DFT results

1. S2 Se2 V1 W1, free-standing 2D crystal, uniaxial ΔL/L_0 = +1% along the in-plane direction orthogonal to a shortest lattice vector: PBEsol lattice constant a 3.206 Å, lattice constant b 5.638 Å, mean distance to the nearest neighbour 2.393 Å, height between the outermost atoms 3.129 Å, shortest distance from W to its first shell of neighbours 2.377 Å, longest distance from W to its first shell of neighbours 2.519 Å
2. Cr1 O12 W3 [No. 8], at a pressure of 5 GPa: r²SCAN lattice constant a 10.50 Å, lattice constant b 10.54 Å, lattice constant c 3.845 Å, density 6.207 g/cm³, mean distance to the nearest neighbour 1.756 Å, mean distance from the Cr site to its 6 nearest neighbours 1.863 Å
3. ordered Cd0.25Zn0.75Te [No. 215]: Stillinger-Weber (force field) bulk modulus 54 GPa
4. Co12 Mn5 Y2 [No. 166]: PBE lattice constant a 8.255 Å, lattice constant c 12.07 Å
5. ordered Cd0.25Mg0.75Te [No. 38]: HSE06@PBE computed band gap 2.6 eV; vs experiment: Cd0.25Mg0.75Te (alloy, F-43m): band gap 2.8 eV (film)
6. cubic ReO3 [Pm-3m]: PBEsol lattice constant a 3.768 Å, density 7.272 g/cm³, mean distance to the nearest neighbour 1.884 Å, shortest distance from O to its first shell of neighbours 1.884 Å, longest distance from O to its first shell of neighbours 1.884 Å; vs experiment: a = 3.742 Å (ReO3 type, simple cubic), density 7.424 g/cm³ (cubic, 293 K, X-ray density)
7. titanium ditelluride [No. 227], at the lattice parameters of SnTe2: PBEsol mean distance to the nearest neighbour 2.801 Å, mean distance from the Ti site to its 6 nearest neighbours 2.801 Å
8. Hf2 O9 Pb3 Ti1 [No. 6]: PW91 (remark: doubtful: it includes the strain energy of another functional's geometry) formation energy -2.5 eV per atom
9. Ni2 Pd1 Pt2 [No. 44], at the lattice parameters of CoPt2Ni2: r2SCAN+rVV10 density of states within about 0.2 eV of the Fermi level 1.004 states/eV per atom, spin polarisation near the Fermi level -59.30 %, largest spin moment on one atom 0.921 μB
10. Mn1 O4 Ti1 [No. 31]: PBEsol (remark: not the ground state) formation energy -2.4 eV per atom
11. C1 Pb3 [No. 115], (001) biaxial strain, ε = +2%: PET-MAD-S 1.6 (machine-learned potential) volume 28 Å³ per atom
12. γ-indium monoselenide, at a pressure of 3 GPa: PET-OMAD-S+D3(BJ) (machine-learned potential) (remark: without LO-TO splitting) highest zone-center phonon 242 cm⁻¹; vs experiment: InSe (gamma (layered), R3m) at ambient pressure: highest zone-centre phonon 227 cm⁻¹ (Raman)
13. Hf3 S8 Sn1 [No. 115]: PBE formation energy -1.0 eV per atom
14. Al2 B2 Ga1 N5 [No. 160]: PBE bulk modulus 225 GPa
15. ordered Si0.5Sn0.5 [No. 156], (11-20) biaxial strain, ε = -1%: PBEsol volume 26 Å³ per atom
16. B5 P1 Sm1 [No. 99]: MACE-MPA-0 (machine-learned potential) formation energy -0.3 eV per atom
17. Fe1 Li2 P2 Te6 [No. 149]: PBE volume 27 Å³ per atom
18. ordered In0.5Ga0.5P0.25Sb0.25As0.5 [No. 5], at a pressure of 2 GPa: HSEsol computed band gap 0.7 eV
19. Cs1 F7 Ni1 Zr1 [No. 63]: PBE+U largest spin moment on one atom 1.860 μB
20. C1 Ge1 Si2 [No. 8], at a pressure of 16 GPa: PBEsol density of states within about 0.2 eV of the Fermi level 0.194 states/eV per atom
21. stannite CZTS, +1% uniaxial strain parallel to [001]: PBE energy relative to the unstrained cell 0.304 meV/atom, uniaxial stress, positive in tension 0.503 GPa
22. CdHgZn6S8 [P3m1]: Stillinger-Weber (force field) shear modulus (Hill average) 28.73 GPa, Young's modulus (Hill average) 77.20 GPa, elastic constant C11 124.5 GPa, elastic constant C12 60.72 GPa, elastic constant C13 60.68 GPa, elastic constant C33 127.0 GPa
23. wurtzite lithium fluoride: PBEsol lattice constant a 3.098 Å, lattice constant c 4.801 Å, density 2.159 g/cm³, mean distance to the nearest neighbour 1.864 Å; vs experiment: LiF (cubic, Fm-3m): density 2.64 g/cm³ (298 K)
24. Co3 Cu1 [No. 123]: PBEsol formation energy 0.1 eV per atom